DFT results

## WAs in I4₁md, No. 109
PET-OMAD-S (machine-learned potential) results
remark: without LO-TO splitting
highest zone-center phonon: 274 cm⁻¹

## α-AlF3 in R-3c, at 10 GPa
PET-MAD-S 1.6+D3(BJ) (machine-learned potential) results
remark: without LO-TO splitting
highest zone-center phonon: 711 cm⁻¹

## Tl in P63/mmc, at 0.5 GPa
GGA-PBEsol results
remark: without LO-TO splitting
highest zone-center phonon: 92 cm⁻¹

## antifluorite potassium oxide
GGA-PBEsol results
remark: without LO-TO splitting
highest zone-center phonon: 206 cm⁻¹

## tin monosulfide (SnS) in P4₂/mmc, No. 131
GGA-PBEsol results
remark: without LO-TO splitting
highest zone-center phonon: 169 cm⁻¹

## titanium dichloride (TiCl₂) in Fm-3m, No. 225
MACE-MPA-0 (machine-learned potential) results
remark: without LO-TO splitting
highest zone-center phonon: 241 cm⁻¹

## MgO in Fm-3m, at 3 GPa
GGA-PBEsol results
remark: without LO-TO splitting
highest zone-center phonon: 409 cm⁻¹
expt.: MgO (rocksalt, Fm-3m) at ambient pressure: highest zone-centre phonon = 396 cm⁻¹ (single crystal, 300 K, infrared spectroscopic ellipsometry)

## rock-salt scandium monosulfide in Fm-3m, No. 225, +3% biaxial strain in the (111) plane
r²SCAN results
remark: without LO-TO splitting
highest zone-center phonon: 298 cm⁻¹